First-principles data

Formula; Space group; Case; Functional; Remark; Result; experiment
MgZnO2; P3m1; +1.5% biaxial strain in the (11-20) plane; DFT (PBE); -; "unit cell dimension a 3.326 Å; lattice constant c 5.286 Å; density ρ 4.050 g cm⁻³; mean nearest-neighbour (NN) spacing 2.005 Å; smallest first-neighbour distance of oxygen 1.992 Å; first-shell O bond distance (max.) 2.020 Å"; -
monoclinic Na₆Mn₂FeO₆; C2/c, #15; -; PBE+U; -; formation enthalpy -1.63 eV/atom; -
hexagonal CdS; -; (0001) biaxial strain, ε = +2%; DFT (PBE); -; "elastic strain energy 5.706 meV per atom; mean in-plane stress (negative in compression) 1.759 GPa"; -
hexagonal EuYN₂; P6̄m2, #187; P = 5 GPa; revTPSS; -; magnetic moment 1.50 Bohr magnetons per atom; -
trigonal GaBP₂; P3m1, #156; uniaxial strain ε = +2% along [0001]; DFT (PBE); -; frequency of the lowest Γ-point optical mode (negative values denote imaginary frequencies) 125.3 cm^-1; -
hexagonal NbWAl; P6̄m2, #187; -; DFT (PBEsol); -; volume 16.4 Å^3/atom; -
monoclinic ScAl₃O₆; Cm, #8; constrained to the ScGa₃O₆ lattice; optB86b-vdW; -; me* 0.53 mₑ; -
rhombohedral CdI₂; R3̄m, #166; -; PBE0; -; calculated energy band gap 3.82 eV; CdI2 (phase not stated): band gap 3.1 eV (bulk)
cubic LiPtGa₂; Fm3̄m, #225; -; SCAN; -; volume 13.7 Å^3/atom; volume 13.87 Å³/atom (diffraction)
tetragonal La₂WO₆; I4̄2m, #121; -; DFT (r2SCAN); doubtful: it includes the strain energy of another functional's geometry; formation enthalpy -3.20 eV/atom; La2WO6 (phase not stated): formation enthalpy -2807 kJ/mol
cubic HgAg₃; Pm3̄m, #221; -; DFT-LDA; without LO-TO splitting; top zone-centre optical mode 161 cm^-1; -
monoclinic InGa₃Al₂N₆; Cm, #8; uniaxial strain ∥ [010]: +2%, transverse dimensions constant; MACE-MPA-0 (machine-learned potential); -; "elastic strain energy 4.407 meV per atom; uniaxial stress (tension positive) 5.807 GPa"; -
tetragonal HfTaC₂; P4̄m2, #115; -; DFT (PBEsol); -; volume 14.6 Å^3/atom; -
tetragonal Na₂CuBiF₆; P4/mmm, #123; -; PET-MAD-S 1.6 (machine-learned potential); -; formation enthalpy -2.24 eV/atom; -
tetragonal HfSnGe₂O₈; I4̄, #82; -; PW91; -; me* 0.29 mₑ; -
orthorhombic ordered MoS₁.₅Se₀.₅; Pmc2₁, #26; -; r2SCAN+rVV10; doubtful: it includes the strain energy of another functional's geometry; energy difference ΔE with respect to the Pmm2 ordered configuration -2.013 meV per atom; -
Pb2CdSe3; P-3m1; -; RPBE; -; "elastic stiffness c33 67.25 GPa; elastic stiffness c44 23.21 GPa; polycrystalline Poisson's ratio ν (Hill average) 0.311; longitudinal sound velocity vl (polycrystalline) 3.113 km/s; transverse sound velocity vt of the polycrystalline aggregate 1.631 km/s; Debye temperature ΘD from the average sound velocity 176.2 K"; -
hexagonal TiCu; P6₃/mmc, #194; -; DFT (PBEsol); without LO-TO splitting; top zone-centre optical mode 252 cm^-1; -
Hg2PBr; R-3m; -; DFT-LDA; -; calculated energy band gap 0.00 eV; -
monoclinic ZrTi₂GeO₈; Cm, #8; -; DFT-LDA; doubtful; me* 0.98 mₑ; -
trigonal ScIn₃O₆; P3̄m1, #164; -; MACE-MPA-0 (machine-learned potential); -; bulk modulus 147 GPa; -
tetragonal Zn₄ZrSb₂As₂; P4/mmm, #123; -; DFT (PBEsol); without LO-TO splitting; top zone-centre optical mode 214 cm^-1; -
hexagonal FeNbSe₄; P6̄m2, #187; uniaxial strain ε = +1.5% along [112̄0]; rev-vdW-DF2; -; volume 20.4 Å^3/atom; -
cubic ordered Sn₀.₂₅Si₀.₇₅C; P4̄3m, #215; -; DFT (PBEsol); -; "hole conductivity effective mass (directional harmonic mean) 0.608 mₑ; G_VRH 147.9 GPa; Hill-averaged Young's modulus 351.4 GPa; elastic stiffness c11 323.7 GPa; elastic stiffness c12 119.7 GPa"; -
Li3SbO4; I4/mmm; +1.6% biaxial strain in the (001) plane; DFT (PBEsol); -; out-of-plane strain normal to (001) -1.384 %; -
diamond cubic Si; Fd3̄m, #227; -; GFN1-xTB (tight binding); -; "G_VRH 46.83 GPa; Hill-averaged Young's modulus 118.5 GPa; elastic stiffness c11 129.1 GPa; elastic stiffness c12 61.46 GPa; elastic stiffness c44 58.24 GPa; polycrystalline Poisson's ratio ν (Hill average) 0.265"; shear modulus 63.7 GPa (300 K, sqrt(C44(C11-C12)/2) from single-crystal constants), Young's modulus 163 GPa, C11 165.7 GPa (cubic, single crystal), C12 64 GPa (single crystal, 300 K), C44 79.57 GPa (single crystal, 298 K), Poisson's ratio 0.27 (diamond, single crystal, 300 K)
FeTaSe₄; -; free-standing 2D crystal; PET-MAD-S 1.6 (machine-learned potential); without LO-TO splitting; top zone-centre optical mode 310 cm^-1; -
hcp Co; P6₃/mmc, #194; -; DFT (PBEsol); -; volume 10.3 Å^3/atom; volume 11.08 Å³/atom (diffraction)
L12 YAl₃; Pm3̄m, #221; -; DFT (r2SCAN); -; "density of states within about 0.2 eV of the Fermi energy 0.286 states/eV per atom; ⟨vF⟩ 8.562 10⁵ m/s; G_VRH 68.73 GPa; Hill-averaged Young's modulus 160.9 GPa; elastic stiffness c11 170.9 GPa; elastic stiffness c12 36.69 GPa"; -
rock-salt InP; -; -; PET-OMAD-S (machine-learned potential); -; volume 20.4 Å^3/atom; InP (F-43m): volume 25.41 Å³/atom (diffraction)
GaSb-I; -; -; WC; -; formation enthalpy -0.12 eV/atom; formation enthalpy -41.8 kJ/mol (298 K)
monoclinic GeBiTe₂; C2/m, #12; -; PW91; doubtful: it includes the strain energy of another functional's geometry; energy difference ΔE with respect to the R3̄m ordered configuration 15.47 meV per atom; -